Calculated properties

Calculations on a sheet of PbP with PBE0@PBE yield a calculated VBM–CBM gap of 1.59 eV.

Calculations on Mg4SnS3Te2 (I4mm) with SevenNet-l3i5 (machine-learned potential) (remark: without LO-TO splitting) yield a highest phonon wavenumber at q = 0 (without LO–TO splitting) of 347 cm-1.

Calculations on GaB3N2P2 (P3m1) with LDA yield a mean density of states in a window of roughly ±0.2 eV centred on E_F of 0.183 states/eV per atom.

Calculations on ScYN2 (P4/mmm) with HSEsol yield a calculated VBM–CBM gap of 0.94 eV.

With LDA, we obtain for 1T-tungsten disulphide (at p = 1 GPa) a mean density of states in a window of roughly ±0.2 eV centred on E_F of 0.378 states/eV per atom and a mean magnitude of the group velocity on the Fermi surface of 4.469 10⁵ m/s.

Calculations on VAsBr (Cmmm) (at 3 GPa) with r²SCAN yield a mean density of states in a window of roughly ±0.4 eV centred on E_F of 0.483 states/eV per atom, a spin polarization near E_F of 10.43 % and a maximum local spin moment of 1.882 μ_B.

Calculations on hexagonal MnFeP with SCAN yield a magnetic moment of 1.49 μB/atom.

Calculations on ordered InSe0.5S0.5 (R3m) with LDA (remark: without LO-TO splitting) yield a highest phonon wavenumber at q = 0 (without LO–TO splitting) of 271 cm-1.

Calculations on hexagonal lithium peroxide (uniaxially strained by -0.8% along [11-20]) with PBE yield a cell volume per atom of 8.3 Å^3/atom. As measured, unstrained LiO (P63/mmc) has a volume of 8.47 Å³/atom (diffraction).

With PBE+rVV10L, we obtain for Au (gold) (Fm-3m) a mean density of states in a window of roughly ±0.2 eV centred on E_F of 0.290 states/eV per atom, a mean magnitude of the group velocity on the Fermi surface of 13.29 10⁵ m/s, a G_VRH of 21.05 GPa, a VRH Young's modulus of 60.37 GPa, an elastic stiffness c11 of 167.5 GPa and an elastic stiffness c12 of 143.8 GPa. As measured, it has a shear modulus of 28.5 GPa (fcc), a Young's modulus of 79 GPa (fcc, 293 K, annealed), a C11 of 186 GPa (fcc, single crystal, 298 K) and a C12 of 162 GPa (cubic, single crystal, 298 K, adiabatic).

With PBEsol, we obtain for wurtzite cadmium(II) sulfide (P6_3mc) a cell volume per atom of 24.7 Å^3/atom. Experiment gives it a volume of 25.12 Å³/atom (diffraction).

Calculations on CdZnTi2O6 (R3) ((0001)-plane biaxial strain: +1%, cell clamped out of plane) with PBEsol yield a mean nearest-neighbour distance of 1.937 Å, a distance from zinc to the closest atom in its first coordination shell of 2.048 Å and a maximum distance from Zn to its first-shell neighbors of 2.269 Å.

Calculations on Pr2Mn2OsB5 (C2) with PBE yield an a of 10.44 Å, a b lattice parameter of 3.995 Å, a unit-cell parameter c of 7.776 Å and a β angle of the conventional unit cell of 123.9 °.

Calculations on Na3Fe2ZnF9 (P4/mmm) with PBE+U yield a cell volume per atom of 13.8 Å^3/atom.

Calculations on HfSe2 (hafnium diselenide) (P-3m1) (using the HfS2 cell parameters) with PBE+D3(BJ) yield a mean density of states in a window of roughly ±0.2 eV centred on E_F of 0.117 states/eV per atom.

Calculations on In2GaAlO6 (R3) with HSE06@PBE yield a calculated minimum vertical band gap of 3.600 eV.

With r²SCAN, we obtain for YAl3N4 (Pm-3m) a crystallographic density D_x of 4.529 g/cm3, a mean nearest-neighbour distance of 2.179 Å, an a of 4.359 Å and an average nearest-neighbor distance at the 6-coordinate Y site of 2.179 Å.

With rSCAN, we obtain for a sheet of WReS4 a mean density of states in a window of roughly ±0.2 eV centred on E_F of 0.526 states/eV per atom.

Calculations on AgAu3O2 (R-3m) ((0001)-plane biaxial strain: -0.75%) with HSE06@PBE yield a calculated minimum vertical band gap of 1.943 eV.

Calculations on V2RuCoSi2 (Pmn2_1) (+1.2% shear, axes [010] and [001]) with CHGNet 0.3.0 (machine-learned potential) yield a total energy per atom referenced to zero strain of 0.168 meV/atom and a stress in shear of 0.344 GPa.

Calculations on Ta4Nb2N3 (C2/m) with r²SCAN yield a mean density of states in a window of roughly ±0.2 eV centred on E_F of 0.337 states/eV per atom.

With PBEsol, we obtain for SnGe3Si2N8 (Pm) (+2.4% [100] uniaxial strain, lateral dimensions fixed) an electron band mass of 0.29 mₑ.

Calculations on Li2MnFeO4 (I-4m2) (uniaxially strained by -2% along [110]) with PBE yield an a of 4.037 Å, a unit-cell parameter c of 8.694 Å, a crystallographic density D_x of 4.423 g/cm3, a mean nearest-neighbour distance of 1.997 Å, a distance from lithium to the closest atom in its first coordination shell of 2.020 Å and a maximum distance from Li to its first-shell neighbors of 2.246 Å.

With PBE, we obtain for a sheet of BiSbS3 a calculated minimum vertical band gap of 1.241 eV.

Calculations on ordered Sn0.5Ge0.5 (P6_3mc) with PET-OMAD-S (machine-learned potential) yield a bulk modulus K of 47 GPa.

Calculations on HfVO4 (P21/c) with PBEsol yield a spin polarization near E_F of 95.67 % and a maximum local spin moment of 0.987 μ_B.

With MACE-MPA-0 (machine-learned potential), we obtain for RuMoN2 (P4/mmm) a lowest optical-branch frequency at the BZ center (negative for an imaginary mode) of -384.2 cm-1.

With r²SCAN, we obtain for RbMn3NbO9 (Pmn2_1) a maximum local spin moment of 3.020 μ_B.

With PBEsol, we obtain for CoAg (P2/m) an average nearest-neighbor distance at the 12-coordinate Ag site of 2.698 Å.

Calculations on Re2S3Se (P3m1) with PBE+D3(BJ) yield a mean density of states in a window of roughly ±0.2 eV centred on E_F of 0.791 states/eV per atom, a G_VRH of 30.08 GPa, a VRH Young's modulus of 75.14 GPa, an elastic stiffness c11 of 104.9 GPa, an elastic stiffness c12 of 15.26 GPa and an elastic stiffness c13 of 33.92 GPa.

With PET-MAD-S 1.6 (machine-learned potential), we obtain for GaAlAs2 (P3m1) a cell volume per atom of 22.9 Å^3/atom.

With HSE06@PBE, we obtain for NaLaS2 (sodium lanthanum sulfide) (R-3m) a calculated minimum vertical band gap of 3.943 eV.